First-principles data

compound & symmetry & system & functional & remark & result & measured \\
\hline
TaCrN2 & P3m1 & - & LDA & - & near-Fermi-level density of states (DOS, window half-width ≈ 0.2 eV) 0.549 states/eV per atom; Fermi velocity averaged over the Fermi surface 3.142 10⁵ m/s; spin polarization near E_F -8.32 %; largest single-site spin moment (m_max) 1.167 μ_B & - \\
MgInAlO4 & R3m & - & mBJ & - & CBM effective mass 0.42 m_e & - \\
K3W4O12 & Im-3m & +1% uniaxial strain along [001] & r2SCAN & - & calculated energy gap 0.0 eV & - \\
AuLi₃Br₄ & I4/mmm, #139 & - & PBE+D3 & - & calculated energy gap 0.0 eV & - \\
TaTiBa₂O₆ & P4/mmm, #123 & +3.38% shear strain between [100] and [001] & SevenNet-0 (machine-learned potential) & without LO-TO splitting & highest phonon wavenumber at q = 0 (without LO–TO splitting) 479 cm⁻¹ & - \\
ZnTe & P6₃/mmc, #194 & - & LDA & - & atomic volume 23 Å³/atom & ZnTe (F-43m): volume 28.08 Å³/atom (diffraction) \\
CrNaO₂ & C2/m, #12 & - & HSE06 & - & calculated energy gap 4.7 eV & - \\
4H-SiC & P63mc & at 6 GPa & GW (G0W0@PBEsol) & - & calculated minimum direct band gap 4.309 eV & SiC (3C, F-43m) at ambient pressure: smallest direct gap 6.0 eV (298 K) \\
ordered In₀.₅Al₀.₅N & P3m1, #156 & -2% biaxial strain in the (10-10) plane & LDA & - & elastic strain energy 10.28 meV per atom; average in-plane stress (σ_xx + σ_yy)/2 (tensile > 0) -6.607 GPa & - \\
Al₅Co₃Ni₂ & P6̄m2, #187 & - & PBE & - & atomic volume 13 Å³/atom & - \\
ordered Si₁.₅Ge₁.₅N₄ & Pm, #6 & -2.4% biaxial strain in the (001) plane & PBE0@PBE & - & calculated minimum direct band gap 5.532 eV & - \\
bcc Nb & - & - & LDA & - & near-Fermi-level density of states (DOS, window half-width ≈ 0.2 eV) 1.455 states/eV per atom; Fermi velocity averaged over the Fermi surface 5.819 10⁵ m/s & - \\
TiCrN₂ & R3̄m, #166 & - & PBEsol & - & E_form -1.2 eV per atom & - \\
Co2NiSi6 & P-3m1 & - & r2SCAN & - & near-Fermi-level density of states (DOS, window half-width ≈ 0.2 eV) 0.206 states/eV per atom & - \\
FeSi-type RuSi & P2₁3, #198 & - & PBEsol & - & E_form -0.7 eV per atom & RuSi (phase not stated): formation enthalpy -84.5 kJ/mol (298 K) \\
Mg₂RbAsS & I4̄m2, #119 & - & PBE & - & CBM effective mass 0.16 m_e & - \\
Ge4Si & Imma & -2.25% biaxial strain in the (010) plane & PBEsol & - & atomic volume 22 Å³/atom & - \\
TiSnBa₂O₆ & P4/mmm, #123 & at 2 GPa & rigid-ion Morse (force field) & - & atomic volume 13 Å³/atom & - \\
SnHfGe₂O₈ & I4̄, #82 & -0.8% uniaxial strain along [001] & HSE06@PBE & - & calculated minimum direct band gap 4.251 eV & - \\
HfSn3O8 & Cmmm & - & mBJ & - & calculated energy gap 3.4 eV & - \\
V4AlSe8 & F-43m & on the lattice of V4AlS8 & PBEsol & - & near-Fermi-level density of states (DOS, window half-width ≈ 0.4 eV) 0.686 states/eV per atom; largest single-site spin moment (m_max) 0.015 μ_B & - \\
HgZnSSe & R3m, #160 & - & Stillinger-Weber (force field) & without LO-TO splitting & highest phonon wavenumber at q = 0 (without LO–TO splitting) 409 cm⁻¹ & - \\
ordered Ge₀.₅Sn₀.₅S & P4mm, #99 & - & rev-vdW-DF2 & - & atomic volume 23 Å³/atom & - \\
ordered InP₀.₆As₀.₄ & R3m, #160 & - & PET-OMat-S (machine-learned potential) & - & E_form -0.2 eV per atom & - \\
AlW₃C₂ & P6₃/mmc, #194 & +2.25% biaxial strain in the (0001) plane & LDA & - & strain perpendicular to the (0001) plane -2.019 % & - \\
zinc-blende InAs & F4̄3m, #216 & -2.4% biaxial strain in the (001) plane, other dimensions held & PBE0 & - & calculated energy gap 0.3 eV & unstrained InAs (cubic, F-43m): band gap 0.36 eV (300 K) \\
NiAs-type BiRh & - & - & r2SCAN & - & calculated energy gap 0.0 eV & band gap 0 eV (B8_1, a metal, no gap) \\
ordered Sn₀.₁₂₅Si₀.₈₇₅ & P4̄3m, #215 & - & GW (G0W0@PBE) & - & calculated minimum direct band gap 0.665 eV & - \\
MgZnPI & P3m1 & - & PET-OMat-S (machine-learned potential) & without LO-TO splitting & highest phonon wavenumber at q = 0 (without LO–TO splitting) 370 cm⁻¹ & - \\
FeCoGeSi & P21 & - & rSCAN & doubtful & near-Fermi-level density of states (DOS, window half-width ≈ 0.2 eV) 0.256 states/eV per atom; spin polarization near E_F -30.97 % & - \\
AlGa₅N₆ & P3m1, #156 & -1% uniaxial strain along [11-20] & GFN1-xTB (tight binding) & - & atomic volume 13 Å³/atom & - \\
ordered Ge₀.₆₂₅Si₀.₃₇₅ & P3m1, #156 & -0.8% uniaxial strain along [1-100] & SevenNet-0 (machine-learned potential) & - & atomic volume 22 Å³/atom & - \\